anatase TiO2 (space group I41/amd), -3% biaxial strain in the (110) plane by RPBE => lowest optical phonon at the zone centre (negative if imaginary) 57.87 cm⁻¹
CsICl2 (caesium dichloroiodide) (space group #166), +4.5% shear strain between [0001] and [1-100] by PBEsol (remark: without LO-TO splitting) => highest zone-center phonon frequency 264 cm⁻¹
CoCuPt (space group P63/mmc) by PBEsol => density of states within about 0.2 eV of the Fermi level 1.241 states/eV per atom, spin polarisation near the Fermi level -73.64 %, largest spin moment on one atom 1.874 μB
Mo2Ti (space group #69), +2% uniaxial strain along [010] by revTPSS => calculated band gap 0.00 eV
GaGe2S5Sb (space group #156) by LDA => formation energy -0.42 eV per atom
Cr2SbTe (space group #187), +1.2% biaxial strain in the (0001) plane by PBEsol => density of states within about 0.2 eV of the Fermi level 0.572 states/eV per atom, mean Fermi velocity 4.201 10⁵ m/s, spin polarisation near the Fermi level 29.73 %, largest spin moment on one atom 2.947 μB, energy relative to the unstrained cell 2.725 meV/atom, mean in-plane stress, positive in tension 1.791 GPa
Ag2NiSn (space group Pm) by r2SCAN => volume 17.0 Å³ per atom
antifluorite potassium telluride, at 4 GPa by PBE => volume 38.3 Å³ per atom [lab value: K2Te (Fm-3m) at ambient pressure: volume 45.15 Å³/atom (diffraction)]